{"formula": "InHg₂LiTe₄", "sg": "#121", "xc": "r2SCAN with spin-orbit coupling", "split-off energy of the valence edge in r2SCAN [eV]": 0.804, "spin splitting at the valence edge in r2SCAN [meV]": 1, "Rashba coefficient of the valence edge in r2SCAN [eV Å]": 0.11, "spin splitting at the conduction edge in r2SCAN [meV]": 0.000, "Rashba coefficient of the conduction edge in r2SCAN [eV Å]": 0.03}
{"formula": "Mo₆CuS₈(11̄0) surface", "sg": "#1", "xc": "r2SCAN", "surface energy [J/m²]": 0.56}
{"formula": "Ca2Si", "sg": "Fm-3m", "case": "(111) surface", "xc": "r2SCAN+rVV10", "ionization potential [eV]": 2.94}
{"formula": "CrB-type GaLu(010) surface", "xc": "PBE", "work function [eV]": 3.15}
{"formula": "half-Heusler BiRhZr", "xc": "r2SCAN+rVV10", "volume [Å³ per atom]": 21.7}
{"formula": "PbYCa", "sg": "#139", "xc": "PBE", "net moment [μB per atom]": 0.00}
{"formula": "PdZn₃Na₂Cl₁₂(0001) surface", "sg": "#162", "xc": "band alignment in G0W0 (on r2SCAN's bands)", "ionisation energy by G0W0 [eV]": 9.61, "electron affinity by G0W0 at the most stable face [eV]": 5.54}
{"formula": "BiI₂O₆Cl", "sg": "#2", "xc": "vdW-DF3-opt2", "net moment [μB per atom]": 0.00}
{"formula": "Ba3Se2F2", "sg": "I213", "xc": "r2SCAN+rVV10", "volume [Å³ per atom]": 27.2}
{"formula": "TiZrN₂", "sg": "#166", "xc": "r2SCAN", "bulk modulus [GPa]": 270}
{"formula": "CaBaSiS₄", "sg": "#62", "xc": "PBEsol", "volume [Å³ per atom]": 25.8}
{"formula": "−0.8%-strained Os/Co₂/Re₁ heterostructure", "xc": "PBEsol", "strain energy of magnet and cap [J/m²]": 1.29}
{"formula": "HfZr2", "sg": "P-6m2", "case": "(21-30) surface", "xc": "r2SCAN", "surface energy [J/m²]": 2.02}
{"formula": "Yb₅Rb₂Si₁₂", "sg": "#115", "xc": "r2SCAN+rVV10", "energy of formation [eV per atom]": -0.45}
{"formula": "LiLaSb", "sg": "F-43m", "xc": "r2SCAN", "energy of formation [eV per atom]": -0.87}
{"formula": "Ru₂LaSi₂", "sg": "#139", "xc": "PBE", "energy of formation [eV per atom]": -0.87}
{"formula": "neptunium diboride", "sg": "#191", "xc": "PBE", "net moment [μB per atom]": 0.00, "experimental value": "saturation moment per atom 0.1 μB (AlB2 type, approximate, magnetization)"}
{"formula": "CuCs₂HSe₂", "sg": "#12", "xc": "r2SCAN+rVV10", "volume [Å³ per atom]": 33.6}
{"formula": "L12 AlHf₃(110) surface", "xc": "PBE", "work function [eV]": 3.90}
{"formula": "CdPbTeO₆", "sg": "#149", "xc": "HSE06", "calculated least direct gap [eV]": 2.59}
{"formula": "rock-salt rubidium hydride", "xc": "r2SCAN+rVV10", "calculated band gap [eV]": 3.24, "experimental value": "optical gap 4.91 eV (at an unstated temperature, by optical transmission)"}
{"formula": "zinc hydroxyfluoride", "sg": "#62", "xc": "r2SCAN", "electronic permittivity by r2SCAN": 2.76}
{"formula": "Ca2Ni2O5", "sg": "C2", "xc": "r2SCAN+U", "energy of formation [eV per atom]": -1.86}
{"formula": "MgAg₃CsTe₃", "sg": "#25", "xc": "r2SCAN+rVV10", "energy of formation [eV per atom]": -0.58}